DFT results

When wurtzite ZnO (+2.4% biaxial strain in the (0001) plane) is calculated with HSE06@PBE, the calculated energy gap is 2.6 eV. Experiment gives unstrained ZnO (P63mc) a band gap of 3.37 eV (powder, 10 K, photoluminescence). We ran PBEsol on ZnMgSSe (space group P3m1) (at 6 GPa) and found that its calculated energy gap is 1.9 eV.